Computed values

crystal, space group, system, functional, remark, result, measured
MnFe2PdNi8, P4mm, -, r²SCAN, -, magnetic moment per atom 1.34 Bohr magnetons per atom, -
LaMn2Ge2, I4/mmm, +3.38% shear strain between [001] and [100], GGA-PBE, -, magnetic moment per atom 0.80 Bohr magnetons per atom, "LaMn2Ge2 (I4/mmm): net moment 0.624 μB/atom (roughly, the net moment of a noncollinear order, at 10 K, by SQUID magnetometry, on a single crystal)"
nickel oxide, -, "2D form, +1.2% uniaxial strain in its plane, at right angles to a shortest lattice vector", GGA-PBEsol, -, average distance from each atom to its closest neighbor 1.877 Å; thickness d from the bottommost to the topmost atom 0.035 Å; shortest O–neighbor distance in the first coordination shell 1.877 Å; longest O–X distance (X = first-shell neighbor) 1.910 Å; in-plane transverse strain -0.533 %, -
AuAg, R-3m, -, GGA-PBEsol, -, DOS near E_F (about ±0.2 eV) 0.293 states/eV per atom; average Fermi velocity 13.07 10⁵ m/s, -
rock-salt zirconium nitride, -, +3% biaxial strain in the (001) plane, LDA, without LO-TO splitting, highest optical phonon frequency at Γ 535 cm-1, -
B3 aluminum phosphide, -, -, r²SCAN, -, theoretical band gap E_g 1.94 eV, band gap 2.5 eV
HfTi5C3N3, Cm, +2.4% biaxial strain in the (100) plane, r²SCAN, -, DOS near E_F (about ±0.4 eV) 0.309 states/eV per atom; strain energy 20.87 meV/atom; mean in-plane stress σ_∥ (positive = tensile) 12.96 GPa, -
GeNiSi, F-43m, on the lattice of PtNiSi, GGA-PBE, -, magnetic moment per atom 0.00 Bohr magnetons per atom, -
Ti3WSi4, Pm, -, r²SCAN, -, enthalpy of formation -0.59 eV atom⁻¹, -
RuCo2Cu, Cm, "+3% biaxial strain in the (100) plane, other dimensions held", LDA, -, magnetic moment per atom 0.82 Bohr magnetons per atom, -
LaTeCl, P63mc, -, PBE0@PBE, -, theoretical minimum direct band gap 4.298 eV, -
MnPtPdNi, Pmmm, -, GGA-PBEsol, -, magnetic moment per atom 1.15 Bohr magnetons per atom, -